DFT results

orthorhombic MgZn₂O₃ (Imm2) | r2SCAN | a: 3.235 Å | lattice constant b: 9.670 Å | c-axis length: 4.539 Å
ilmenite-type MgGeO₃ (R3̄) | r2SCAN | V/N: 9.7 Å3/atom [experiment: volume 9.67 Å³/atom (diffraction)]
tetragonal LiGaS₂(110) slab (I4̄2d), 8.0 Å thin film | optB88-vdW | EA: 3.62 eV
rhombohedral PtCoO₂(112̄0) slab (R3̄m), 5.6 Å thin film | LDA | work function: 5.04 eV
triclinic CSi₄ (P1) | LDA | density of states within about 0.4 eV of the Fermi energy: 0.086 states/eV per atom
monoclinic WGeSi (C2/m) | PET-OMAD-S (machine-learned potential) | V/N: 14.1 Å3/atom
trigonal La₃YO₆ (P3m1), neutral oxygen self-interstitial (Oᵢ), 30-atom cell, chemical potentials of the pure elements | PBE | E_form: 0.45 eV
ordered MoS₁.₅Te₀.₂₅Se₀.₂₅, two-dimensional crystal | Stillinger-Weber (force field) | mixing energy relative to isostructural Mo₂S₃Se and Mo₂S₃Te sheets: 1.341 meV atom⁻¹